Simulation summary

| formula | symmetry | case | functional | remark | result | experimental value |
|---|---|---|---|---|---|---|
| Ta5N6 | P63/mcm | dilute Zr solute | DFT (r2SCAN) | - | solution energy of Zr -3.45 eV; E_sol(Zr) at the solubility limit -0.56 eV; Zr solute misfit volume ΔV 2.9 Å³ | - |
| η′-Sn5Cu6 | - | - | r2SCAN, with the LDA for the positron | - | bulk positron lifetime 157.4 ps | - |
| Bi8Cd16Sb7AsO48 | R3 | - | r2SCANh | with spin-orbit coupling | decomposition energy (negative if stable) 53 meV per atom | - |
| CuInSeS | Cc | - | hybrid DFT (HSE06) | - | calculated direct band gap 1.08 eV; calculated Eg^SOC 1.05 eV; ρ 5.19 g/cm³; decomposition energy (negative if stable) 3 meV per atom | CuInSeS (I-42d): band gap 1.25 eV (powder, diffuse reflectance); CuInSeS (alloy, I-42d): band gap 1.2 eV |
| Nb36CrSi23 | Pmm2 | - | DFT (r2SCAN) | - | net magnetic moment μ 0.0 Bohr magnetons per atom | - |
| (11-22)-oriented Ta2MgN3 surface | P63/mcm | - | DFT-LDA | - | surface energy γ 2.8 J/m2 | - |
| Y2AgZn16 | R3m | (0001) surface | DFT (r2SCAN) | on the YZn3 side of (0001), next to Y and Zn | adsorption energy ΔE_ads of CH4 dissociated into neighboring fragments, calculated with r2SCAN 0.00 eV | - |
| BiGeTe3 | P-31m | - | hybrid DFT (HSE06) | - | calculated E_gap 0.8 eV | - |
| (10-17)-oriented Ti2C surface | R-3m | - | DFT (r2SCAN) | - | surface energy γ 2.2 J/m2 | - |
| chalcopyrite SnMgP2 | - | - | DFT (r2SCAN) | - | (∂Eg/∂T)_V at T ≈ 300 K (fixed cell, r²SCAN phonons) -0.485 meV/K | - |
| fluorite-type CoSi2 | - | - | DFT (PBEsol) | - | bulk modulus B 196 GPa | CoSi2 (Fm-3m): bulk modulus 158 GPa (298 K, 660 A film on Si(100), from fitted C11 and C12, Brillouin scattering) |
| Ca2ZnP2 | Cmc21 | element: Zn | r2SCAN, initial state alone | - | average Zn 2p3/2 binding energy in the initial-state approximation 1020.99 eV; site-to-site spread (max − min) of Zn 2p3/2 binding energies in the initial-state approximation 0.00 eV | - |
| ZnC4H2O4·2H2O | P21/c | - | r2SCAN+rVV10 | - | exfoliation energy without dispersion correction 28.2 meV Å⁻² | - |
| AlCd2SbSe2 | P3m1 | neutral missing selenium atom, selenium-rich environment | r2SCAN+rVV10 | - | formation energy 2.9 eV | - |
| SnIn4Te7 | Pmn21 | - | r2SCAN+rVV10 | with most of the surface rearranged | flatness of the equilibrium crystal shape 1.04; average surface energy of the equilibrium crystal shape 0.36 J/m2 | - |
| rock-salt SrO | Fm-3m | - | RPA on RPBE's orbitals, for r2SCAN+rVV10's lowest face | - | RPA surface energy 0.68 J/m2 | - |